DFT results

When Si3GeO8 [C2] is calculated with DFT (PBEsol), the volume is 14.5 Å³ per atom.
We ran optB88-vdW on the (11$\bar{2}$0) surface plane of sudburyite (PdSb) (4.1 Å slab) (remark: doubtful: it includes the strain energy of another functional's geometry) and found that its surface energy is 0.81 J/m².
When nitrogen at the oxygen position in hexagonal LiO (site fraction 1/16) is calculated with HSEsol, the computed widest gap near the Fermi level is 1.557 eV, the computed gap between filled and empty levels is 0.000 eV, the net spin moment of the cell is 1 μB and the largest spin moment on one atom is 0.499 μB. Experimentally, undoped LiO (P63/mmc) has an optical gap of 3.0 eV (powder, 295 K, UV/Vis diffuse reflectance).
When Ge3 N8 Si3 [No. 174] is calculated with r2SCAN meta-GGA, the lattice constant a is 7.824 Å and the lattice constant c is 2.991 Å.
We ran DFT-LDA on Hf1 O6 Ru1 Sr2 [No. 87] and found that its lattice constant a is 5.558 Å and its lattice constant c is 7.980 Å.
When HfSnSe4 [I41/a] is calculated with PET-OMat-S (machine-learned potential), the volume is 25.0 Å³ per atom.
We ran DFT (PBEsol) on B20 NiSi [P213] and found that its energy of formation is -0.50 eV per atom. Experimentally, NiSi (Pnma) has a formation enthalpy of -20.5 kcal/mol (298 K).
When the (100) surface plane of Ag3 Pd1 [No. 139] (6.2 Å slab) is calculated with DFT-LDA (remark: doubtful: it includes the strain energy of another functional's geometry), the surface energy is 1.45 J/m².
When the neutral tin vacancy (site 1 of 2) in Ge3 Si3 Sn2 [No. 6] (vs. pure elements, 32 atoms/cell) is calculated with WC (remark: doubtful: it includes the strain energy of another functional's geometry), the defect formation energy is 1.66 eV.
We ran PET-OMat-S (machine-learned potential) on the (010) surface plane of P2 Ta1 V1 [No. 44] (6.6 Å slab) and found that its surface energy is 2.52 J/m².
When a neutral Ga vacancy (next to 1 Ga and 3 Se) in In2Ga2SSe3 [P3m1] (32-atom cell, from the pure elements) is calculated with PBE+D3(BJ), the defect formation energy is 2.80 eV.
We ran DFT (PBE) on Ge substituting for Si in Ti5Si3 [P63/mcm] (16.7% Ge) and found that its density of states within about 0.4 eV of the Fermi level is 0.724 states/eV per atom.
When Al2 Ga1 In1 O6 [No. 1] is calculated with DFT-LDA, the mean electron mass is 0.29 electron masses.
When a neutral Sb-on-Al antisite (site 4 of 6) in Al2AsSb [P1] (24-atom cell, from the pure elements) is calculated with DFT (PBEsol), the defect formation energy is 1.72 eV.
We ran DFT (PBEsol) on A15 Cr$_3$Si and found that its density of states within about 0.4 eV of the Fermi level is 0.674 states/eV per atom.
When N8 Si3 Zr3 [No. 5] is calculated with DFT (PBEsol), the mean electron mass is 0.69 electron masses.
We ran r2SCAN meta-GGA on the neutral vacancy in fcc Pt (periodic cell with 27 atoms) and found that its density of states within about 0.4 eV of the Fermi level is 1.399 states/eV per atom.
We ran DFT (PBEsol) on Al2 Cu1 Ir1 [No. 123] and found that its density of states within about 0.2 eV of the Fermi level is 0.266 states/eV per atom, its mean Fermi velocity is 7.157 10⁵ m/s, its shear modulus (Hill average) is 82.58 GPa, its Young's modulus (Hill average) is 215.0 GPa, its elastic constant C11 is 266.6 GPa and its elastic constant C12 is 134.5 GPa.
We ran DFT (PBE) on the (110) surface plane of cubic GaP (11.7 Å slab) and found that its ionization potential is 5.33 eV. As measured, it has an ionisation energy of 5.98 eV (single crystal, (110) face, 1x1 surface).
We ran DFT (PBE) on the (001) surface of CoPtNi [P2/m] (19.2 Å film) and found that its net moment is 0.97 μB per atom.
When a nanosheet of S1 Se5 Sn3 [No. 8] (2-layer-thick film) is calculated with PBE+D3(BJ) (remark: doubtful), the electron affinity is 5.20 eV.
We ran PET-OMAD-S (machine-learned potential) on C2 Si1 Zr1 [No. 186] and found that its elastic constant C44 is 30.25 GPa, its Poisson's ratio (Hill average) is 0.343, its longitudinal speed of sound in a polycrystal is 7.231 km/s, its transverse speed of sound in a polycrystal is 3.536 km/s and its elastic Debye temperature is 499.9 K.
We ran r2SCAN+D3(BJ) on the (110) surface plane of Cl1 F1 Li2 [No. 123] (16.5 Å slab) (remark: doubtful: the cells may differ in a second way, such as a distortion that only some of them made, so their differences needn't come from the stated change) and found that its computed band gap is 7.18 eV.
We ran DFT (PBE) on N1 O15 Si8 [No. 5] and found that its lattice constant a is 10.09 Å, its lattice constant b is 10.04 Å and its lattice constant c is 8.985 Å.
We ran AM05+U on anti-CdI2-type Ti2O [P-3m1] and found that its density of states within about 0.2 eV of the Fermi level is 0.363 states/eV per atom and its mean Fermi velocity is 3.929 10⁵ m/s.
We ran DFT (PBEsol) on selenium at the bromine position in Br1 P1 Ru2 S2 [No. 4] (site fraction 1/4) (remark: doubtful) and found that its density of states within about 0.4 eV of the Fermi level is 0.278 states/eV per atom.
We ran PBE+D3(BJ) on silicon at the gallium position in Ga1 In3 S1 Se3 [No. 156] (site fraction 1/4) and found that its lattice constant a is 3.934 Å, its lattice constant c is 16.41 Å, its mean distance from the doped site to its 4 nearest neighbours is 2.449 Å and its change in volume per atom is -0.188 %.
When the (001) surface plane of rock-salt TiN [No. 225] (8.4 Å slab) is calculated with WC, the density of states within about 0.2 eV of the Fermi level is 0.524 states/eV per atom.
We ran WC on boron at the nitrogen position (site 3 of 4) in Mo1 N2 W1 [No. 156] (25% B substitution) and found that its density of states within about 0.4 eV of the Fermi level is 0.335 states/eV per atom.
When the (110) surface plane of alpha′-CoFe (8.0 Å slab) is calculated with WC, the density of states within about 0.2 eV of the Fermi level is 0.683 states/eV per atom, the spin polarisation near the Fermi level is -54.50 % and the largest spin moment on one atom is 2.928 μB.
We ran DFT (PBE) on platinum at the lithium position in Li2 N1 O6 P1 [No. 155] (7.14% Pt substitution) and found that its lattice constant a is 4.968 Å, its lattice constant c is 15.73 Å, its mean distance from the doped site to its 6 nearest neighbours is 2.382 Å and its change in volume per atom is 1.717 %.
We ran DFT (PBEsol) on Mn2NiPd3Ge3 [Amm2] and found that its density of states within about 0.4 eV of the Fermi level is 0.535 states/eV per atom, its spin polarisation near the Fermi level is -48.26 % and its largest spin moment on one atom is 3.389 μB.